Simulation summary

Task: estimate the r2SCAN meta-GGA result for NaBa2AgB2O6 [P21/c, monoclinic].
Answer: elastic shear modulus 22 GPa and Young's modulus of elasticity 57 GPa

Task: estimate the HSE06 with spin-orbit coupling result for ScSb [F-43m, cubic].
Answer: minimum direct gap minus fundamental gap from HSE06 with spin-orbit coupling 0.00 eV and Eg(HSE06) − Eg(HSE06+SOC) 0.12 eV

Task: estimate the r2SCAN meta-GGA result for MnCoNi6 [Fm-3m].
Answer: maximum local magnetic moment 3.50 Bohr magnetons, saturation magnetization 1.31 T, absolute spin polarisation at the Fermi level 64 % and energy of the lowest non-ferromagnetic order relative to the ferromagnetic state 24 meV per magnetic atom

Q: What does r2SCAN meta-GGA give for Pt2IrRa6 [C2/m, monoclinic]?
A: The bulk modulus B is 13 GPa.

Q: What does r2SCAN meta-GGA give for TaVP4 [Pmc21] (remark: the magnetic order is undecided)?
A: The net magnetization is 0.2 Bohr magnetons per atom.

Task: estimate the r2SCAN meta-GGA result for Al4Ga [I4/m, tetragonal] (spin-orbit: if heavy).
Answer: electrical resistivity of a square nanowire 8 nm wide at 300 K (r2SCAN, with any SOC correction) 10.0 μΩ cm

Q: What does r²SCAN+rVV10 give for the (100) face of InHg2Ag2AsSe6 [Cm, monoclinic]?
A: The surface energy is 0.3 J m-2.

Task: estimate the r²SCAN+rVV10 result for beta-HgI2O6.
Answer: mean atomic volume 15 Å³ per atom
When it is measured, the volume is 15.78 Å³/atom (diffraction).

Task: estimate the r²SCAN+rVV10 result for RuIn2 [Fddd].
Answer: mean atomic volume 18 Å³ per atom

Q: What does r2SCAN meta-GGA give for Mo3MgBaO8 [P63mc, hexagonal]?
A: The E_form is -2.4 eV/atom.

Q: What does r²SCAN+rVV10 give for Ir9In7S24 [C2/m, monoclinic]?
A: The r2SCAN-BTE κl ∥ a at 300 K is 8.24 W m⁻¹ K⁻¹, the b-axis lattice thermal conductivity at 300 K from the Boltzmann transport equation with r2SCAN is 9.72 W m⁻¹ K⁻¹, the c-axis phonon thermal conductivity κph at T = 300 K (Boltzmann transport equation, r²SCAN meta-GGA) is 9.87 W m⁻¹ K⁻¹, the mean free path above which phonons carry half of the heat at 300 K (Boltzmann transport, r²SCAN) is 172.8 nm, the average LTC at 300 K excluding isotope scattering, from r2SCAN Boltzmann transport calculations is 9.43 W m⁻¹ K⁻¹ and the four-phonon scattering fraction for heat-carrying modes at 300 K from the Boltzmann transport equation with r2SCAN is 4.0 %.

Task: estimate the r2SCAN meta-GGA result for the (100) face of CaGeO3 perovskite [Pnma, orthorhombic].
Answer: surface energy 1.3 J m-2

Task: estimate the r2SCAN meta-GGA result for the (10-1) face of InCs3Sb2 [C2/m, monoclinic].
Answer: surface energy 0.1 J m-2

Task: estimate the r2SCAN meta-GGA result for the (120) surface of ScTi4C4O [P42/m].
Answer: work function 3.5 eV

Task: estimate the Boltzmann equation in r²SCAN+U result for VCr2BaO6 [C2/m, monoclinic] (remark: without scattering by spins).
Answer: lattice thermal conductivity anisotropy κ_max/κ_min at 300 K (r2SCAN+U) 2.3, smallest principal value of the r2SCAN+U lattice thermal conductivity tensor at 300 K 5.42 W m⁻¹ K⁻¹ and r2SCAN+U BTE lattice thermal conductivity κ_lat at 300 K, averaged over x, y and z 10.09 W m⁻¹ K⁻¹

Q: What does r²SCAN+rVV10 give for MgB2Se4 [I-4, tetragonal]?
A: The E_form is -0.5 eV/atom.